First-principles data

| Crystal | Space group | Case | Method | Remark | Calculated E_gap [eV] | experiment |
|---|---|---|---|---|---|---|
| chromium sulfur bromide (CrSBr) | Pmmn, orthorhombic | 4 GPa | DFT (PBEsol) | doubtful: the gap is so narrow that the bands may be crossed or inverted | 0.07 | CrSBr (FeOCl-type layered, Pmmn) at ambient pressure: band gap 1.54 eV (scanning tunnelling spectroscopy) |
| ZrHf5Sc2N2 | Amm2, orthorhombic | -2.25% (100) biaxial strain | DFT (PBE) | - | 0.00 | - |
| GaCuSSe | - | two-dimensional crystal | HSEsol | - | 0.00 | - |
| VTiNb2Si4 | Pmm2, orthorhombic | - | DFT (PBE) | - | 0.00 | - |
| zircon-type thorium orthogermanate | - | uniaxial strain ∥ [100]: -3% | r2SCAN+rVV10 | - | 4.48 | - |
| Zn2HgCdTe4 | Cm, monoclinic | uniaxial [010] strain of +3%, laterally clamped | PBE+D3(BJ) | - | 0.26 | - |
| boron nitride (BN) | Fmm2, orthorhombic | - | DFT-LDA | - | 3.16 | BN (hexagonal, P63/mmc): band gap 5.96 eV (indirect) |
| ordered Ge0.5Si0.5O2 | R-3m, rhombohedral | - | DFT (PBE) | - | 3.66 | - |
| SiGeN2O | P21, monoclinic | +1% (100) biaxial strain | DFT (PBEsol) | - | 3.67 | - |
| VTa3O10 | Amm2, orthorhombic | - | HSE03 | doubtful: the cell's symmetry or starting geometry may have kept it from a lower structure | 2.99 | - |
| Cr6PSb5 | R32, rhombohedral | lattice parameters set to Cr6PAs5 values | DFT (PBEsol) | - | 0.00 | - |
| ordered Sn0.5Si0.5O2 | P2, monoclinic | uniaxial [010] strain of -4.5%, laterally clamped | PBE0@PBE | - | 4.72 | - |
| SnTiS4 | P3m1, trigonal | +1% (0001) biaxial strain | SCAN | - | 0.60 | - |
| ordered Hf0.5Zr0.5O2 | I41/a, tetragonal | (001)-plane biaxial strain: +4.5%, cell clamped out of plane | HSE06@PBE | - | 5.51 | - |
| CdMgGeSiO6 | R3, rhombohedral | +1.5% (0001) biaxial strain | PBE0@PBE | - | 5.37 | - |
| rock-salt aluminium arsenide | Fm-3m, cubic | +1.5% (001) biaxial strain | DFT (PBE) | - | 0.00 | unstrained AlAs (zincblende, F-43m): band gap 2.15 eV (298 K) |